[HSE06] Al1 Cr1 Ga2 O6 (space group R3), neutral Ga vacancy defect (site 2 of 2), periodic cell with 40 atoms: computed widest gap near the Fermi level = 2.157 eV, computed gap between filled and empty levels = 0.751 eV, net spin moment of the cell = 9 μB, largest spin moment on one atom = 2.777 μB
[HSE06] Mg2 S1 Te3 Zn2 (space group Pm), neutral Mg vacancy defect (next to 4 Te), periodic cell with 32 atoms: computed widest gap near the Fermi level = 1.516 eV, computed gap between filled and empty levels = 0.000 eV, net spin moment of the cell = 2 μB, largest spin moment on one atom = 0.260 μB
[HSE06] SrO2 (space group Cmcm), Bi substituting for Sr, 1 in 12: computed widest gap near the Fermi level = 1.691 eV, computed gap between filled and empty levels = 1.691 eV, net spin moment of the cell = 1 μB, largest spin moment on one atom = 0.350 μB
[r2SCAN+rVV10] 2H-silver aluminate, Tl substituting for Al, 1 of 8 replaced: computed widest gap near the Fermi level = 1.527 eV, computed gap between filled and empty levels = 1.527 eV; vs experimental value: AgAlO2 (Pna21): optical gap 2.8 eV (give or take 0.1, at an unstated temperature, by diffuse reflectance, on a powder)
[HSE06] Mg2SiO4 (magnesium orthosilicate) (space group P-3m1), Ni substituting for Si, 1 of 6 replaced (remark: doubtful: the run may have ended in a false, metastable or unconverged electronic or spin state): computed widest gap near the Fermi level = 3.354 eV, computed gap between filled and empty levels = 1.247 eV, net spin moment of the cell = 2 μB, largest spin moment on one atom = 1.555 μB; vs experimental value: undoped Mg2SiO4 (forsterite, Pnma): band gap 8.8 eV
[MS-B86bl] Mo2 S1 Te3 (space group P3m1), neutral Te vacancy defect (site 3 of 3), periodic cell with 24 atoms: computed widest gap near the Fermi level = 0.240 eV, computed gap between filled and empty levels = 0.240 eV
[HSE06] Bi3 Ge2 Sb1 Te8 (space group P1), neutral Ge antisite on the Te site (site 8 of 8), periodic cell with 28 atoms: computed widest gap near the Fermi level = 0.546 eV, computed gap between filled and empty levels = 0.000 eV
[DD-RSH-CAM] β-aluminum titanate (space group Cmcm), Zn substituting for Ti, 1 of 6 replaced (remark: doubtful: a hybrid seldom loses a moment, so this one has probably kept a false state from its start): computed widest gap near the Fermi level = 3.161 eV, net spin moment of the cell = 0.000 μB, largest spin moment on one atom = 0.310 μB
[PBE0] Al2PAs (space group R3m), neutral As-on-P antisite (site 4 of 4), 48-atom cell: computed widest gap near the Fermi level = 2.697 eV, computed gap between filled and empty levels = 2.697 eV
[WC] Ca2AgO6I (space group R3), Pd substituting for Ag, 1 in 4: computed widest gap near the Fermi level = 0.471 eV, computed gap between filled and empty levels = 0.000 eV
[optB88-vdW] Ac1 O1 P1 Zn1 (space group P4/nmm), S substituting for P, 1 of 8 replaced: computed widest gap near the Fermi level = 0.433 eV, computed gap between filled and empty levels = 0.000 eV
[r2SCAN0] As3 Ga2 In4 Sb3 (space group P3m1) (remark: doubtful): computed widest gap near the Fermi level = 0.419 eV, computed gap between filled and empty levels = 0.419 eV
[HSE06] Ag3 As2 K3 (space group R-3m), Si substituting for As, 1 of 8 replaced: computed widest gap near the Fermi level = 0.594 eV, net spin moment of the cell = 1 μB, largest spin moment on one atom = 0.172 μB
[HSE06] Cs1 Hg1 Rb1 Sn1 (space group Amm2): computed widest gap near the Fermi level = 0.606 eV, computed gap between filled and empty levels = 0.606 eV
[r2SCAN] Cs2SrCdAs2 (space group P-4m2), Ge substituting for As, 1 in 16: computed widest gap near the Fermi level = 0.753 eV, computed gap between filled and empty levels = 0.753 eV
[RS-DDH] Al2 Ga1 In3 P6 (space group Pm), neutral P vacancy defect (site 5 of 6), periodic cell with 24 atoms (remark: doubtful: a missing or small moment may come from starting with too little spin, or none): computed widest gap near the Fermi level = 0.755 eV, computed gap between filled and empty levels = 0.000 eV, net spin moment of the cell = 0.000 μB, largest spin moment on one atom = 0.000 μB
[HSE12s] scheelite-type ScVO4 (space group I41/a), Zn substituting for V, 1 in 4 (remark: doubtful): computed widest gap near the Fermi level = 1.446 eV; vs experimental value: undoped ScVO4 (I41/amd): optical gap 3.49 eV (77 K, lowest band of the luminescence excitation spectrum)
[rVV10] ZnO (zinc oxide) (space group Pbca), neutral O vacancy defect, periodic cell with 32 atoms: computed widest gap near the Fermi level = 1.771 eV, computed gap between filled and empty levels = 1.771 eV; vs experimental value: undoped ZnO (wurtzite, P63mc): band gap 3.37 eV (bulk)
[r2SCAN] Al3 As3 In1 P1 (space group Pmm2), Mg substituting for Al (site 3 of 3), 1 of 12 replaced: computed widest gap near the Fermi level = 1.613 eV, computed gap between filled and empty levels = 0.000 eV
[HLE17] lithium niobate-type magnesium titanate, Sb substituting for Ti, 1 of 8 replaced: computed widest gap near the Fermi level = 2.752 eV, computed gap between filled and empty levels = 0.000 eV; vs experimental value: undoped MgTiO3 (geikielite, R-3): band gap 3.7 eV
[HSE06] Cd1 O8 Zn7 (space group Amm2), Al substituting for Zn (site 1 of 4), 1 of 14 replaced: computed widest gap near the Fermi level = 2.103 eV, computed gap between filled and empty levels = 0.000 eV
[HSE06] S1 Te3 W2 (space group P-3m1): computed widest gap near the Fermi level = 0.452 eV, computed gap between filled and empty levels = 0.452 eV
[mBEEF] Cd7 Hg1 Se7 Te1 (space group P3m1): computed widest gap near the Fermi level = 0.310 eV, computed gap between filled and empty levels = 0.310 eV
[optPBE-vdW] La3Mn2Sb3O14 (space group R-3m), In substituting for Mn (8-fold site), 1 in 4 (remark: doubtful: the moment doesn't fit the electron count, so bands are partly filled on this k-mesh): computed widest gap near the Fermi level = 0.540 eV, computed gap between filled and empty levels = 0.000 eV
[PBEsol] γ-lithium thiophosphate, neutral Li vacancy defect (site 2 of 2), periodic cell with 32 atoms: computed widest gap near the Fermi level = 2.639 eV, computed gap between filled and empty levels = 0.000 eV
[HSEsol] In3TeSeS (space group P3m1): computed widest gap near the Fermi level = 0.848 eV, computed gap between filled and empty levels = 0.848 eV
[HSE12] YC3O6H3 (space group R3m): computed widest gap near the Fermi level = 6.425 eV, computed gap between filled and empty levels = 6.425 eV
[HSE03+SOC] B5 Ga2 P6 Sb1 (space group R3m), neutral Ga antisite on the B site (site 1 of 5), periodic cell with 42 atoms: computed widest gap near the Fermi level = 0.488 eV, computed gap between filled and empty levels = 0.488 eV
[r2SCAN] GaNbO4 (space group P2/c): computed widest gap near the Fermi level = 3.587 eV, computed gap between filled and empty levels = 3.587 eV
[LDA] HfGeO4 (space group I41/amd): computed widest gap near the Fermi level = 4.213 eV, computed gap between filled and empty levels = 4.213 eV
[HSE06] As6 Ga4 In3 P1 (space group R3m): computed widest gap near the Fermi level = 0.614 eV, computed gap between filled and empty levels = 0.614 eV
[EV93] Ga1 Na1 Te2 (space group I-42d), Ge substituting for Ga, 1 of 8 replaced: computed widest gap near the Fermi level = 0.857 eV, computed gap between filled and empty levels = 0.147 eV